Calculated properties

* Pt7Pd2 (space group P-62m): DFT (r2SCAN) bulk modulus B 246 GPa
* rocksalt InP: MS0 volume per atom 20.7 Å³/atom; vs lab value: InP (F-43m): volume 25.27 Å³/atom (diffraction)
* PtFe3 (space group #10): PBEsol+DMFT largest local d moment surviving at long times in the paramagnet 2.293 μB, max. d-shell μ_inst 2.629 μB
* CoFeSi (space group #156), under biaxial strain of +2% in the (11-20) plane: DFT-PBEsol net magnetization 0.96 μB per atom
* cubic CdS (space group #216): DFT (r2SCAN) average electron effective mass 0.15 m0; vs lab value: CdS (wurtzite, zincblende): electron mass 0.21 m_e (300 K)
* Cd3PCl3 (space group Pm): DFT-PBEsol bulk modulus B 19 GPa
* ScPdSn (space group P-62m), +1% uniaxial strain along [0001]: DFT (r2SCAN) volume per atom 19.6 Å³/atom
* Co2Cu2In3Sb3 (space group #156): PBEsol+DMFT largest local d moment surviving at long times in the paramagnet 0.190 μB, max. d-shell μ_inst 1.365 μB, quasiparticle mass enhancement factor m*/mb 1.237
* BiSnTe3 (space group #148): DFT (r2SCAN) (remark: doubtful: it includes the strain energy of another functional's geometry) E_f -0.21 eV per atom
* NbTaCr2C4 (space group #65): DFT (r2SCAN) density of electronic states g(E) within roughly 0.4 eV on either side of the Fermi level 0.294 states/eV per atom, degree of spin polarisation around EF 35.90 %, highest spin moment of any atom 2.404 μB, E − E(P2/m ordering) 10.76 meV per atom
* TaAl2LiO6 (space group #148): hybrid DFT (HSE06) average electron effective mass 1.55 m0
* PbB2O4 (space group #66): DFT-PBEsol E_f -2.09 eV per atom; vs lab value: PbB2O4 (phase not stated): formation enthalpy -1550 kJ/mol